First-principles data

With PET-OMat-S (machine-learned potential), we obtain for cubic Ag2O (space group Pn-3m) (-1.5% biaxial strain in the (001) plane, other dimensions held) (remark: without LO-TO splitting) a highest optical phonon frequency at Γ of 545 cm⁻¹. As measured, unstrained Ag2O (Pn-3m) has a highest zone-centre phonon of 540 cm⁻¹ (powder, 300 K, far-infrared absorption). With PBE, we obtain for Zr2CrRe2B6 (space group C2/c) a formation enthalpy of -0.54 eV atom⁻¹.